{"compound": "Heusler LiPd2Ge", "system": "neutral V_Pd defect, 32-atom cell", "method": "DFT (r2SCAN)", "average outward displacement of the defect's nearest neighbors [angstrom]": -0.165, "largest atomic shift in the host crystal [angstrom]": 0.350}
{"compound": "1T-TiS2", "space_group": "P-3m1", "system": "Bi substituting for Ti, 1 in 9", "method": "PBE+D3(BJ)", "remark": "doubtful", "near-Fermi-level density of states (DOS, window half-width ≈ 0.4 eV) [states/eV per atom]": 0.240}
{"compound": "YScN2", "space_group": "C2/m, No. 12", "system": "(010) face, 5.0 Å film", "method": "DFT-PBE", "conduction band minimum below the vacuum level [eV]": 2.83}
{"compound": "GaAs", "system": "(10-10) film, about 10 Å thick, with Sb for the outermost As", "method": "DFT (LDA)", "conduction band minimum below the vacuum level [eV]": 4.18}
{"compound": "ZrTi2N2O", "space_group": "I4mm, No. 107", "system": "(110) face, 10.9 Å film", "method": "DFT (r2SCAN)", "work function Φ [eV]": 2.22}
{"compound": "InGa2Sb3", "space_group": "P3m1", "system": "neutral Sb vacancy (next to 1 Ga and 3 In), 24-atom cell", "method": "hybrid DFT (HSE06)", "remark": "doubtful", "net magnetic moment of the simulation cell (spin only) [μB]": 0.493, "largest on-site spin moment [μB]": 0.043}
{"compound": "Mo4Se5Te3", "space_group": "P3m1", "system": "Sb substituting for Te (site 2 of 3), 1 in 9", "method": "PBE+D3(BJ)", "ΔE_sub [eV]": 0.89}
{"compound": "InGa4AlN6", "space_group": "P3m1", "system": "neutral N vacancy (site 5 of 6), 36-atom cell", "method": "DFT (LDA)", "remark": "doubtful", "net magnetic moment of the simulation cell (spin only) [μB]": 0.001, "largest on-site spin moment [μB]": 0.000}
{"compound": "indium monophosphide", "method": "DFT (r2SCAN)", "Hill shear modulus [GPa]": 35.00, "Young's modulus E in the Hill approximation [GPa]": 89.76, "C11 [GPa]": 99.21, "C12 [GPa]": 53.50, "C44 [GPa]": 46.58, "Poisson's ratio (Hill)": 0.282, "measured": "shear modulus = 34.3 GPa (isotropic average of measured elastic constants), Young's modulus = 86 GPa, C11 = 101.1 GPa, C12 = 57.6 GPa (cubic ZnS structure), C44 = 46 GPa (cubic ZnS structure), Poisson's ratio = 0.292 (isotropic average of measured elastic constants)"}
{"compound": "CsGaTeS", "space_group": "Cc", "method": "revPBE", "remark": "doubtful: it includes the strain energy of another functional's geometry", "energy relative to the composition-weighted average of CsGaS2 and CsGaTe2 in their C2/c forms [meV atom⁻¹]": 8.197}
{"compound": "dhcp metallic silver", "system": "(0001) face, 7.0 Å film", "method": "DFT (LDA)", "remark": "doubtful: the k-mesh, or the interpolation on it, may be too coarse", "work function Φ [eV]": 5.02, "measured": "Ag (Fm-3m): work function = 4.7 eV (photoelectric)"}
{"compound": "HfNb3Al2C2", "space_group": "P3m1, No. 156", "system": "Sc_Nb defect (site 2 of 3), 1 in 12", "method": "DFT-PBE", "ΔE_sub [eV]": -0.17}